Simulation summary

Heusler Co2MnGa (Fm-3m) / PBEsol+DMFT at 600 K with a fixed double counting, paramagnetic / DMFT-calculated electronic gap of the paramagnet 0.0 eV / largest DMFT instantaneous local moment m_inst along the spin quantisation axis 3.50 μB / DMFT long-time local moment along one axis in the paramagnetic state, maximum over sites 3.29 μB [measured: band gap 0 eV (a metal, no gap)]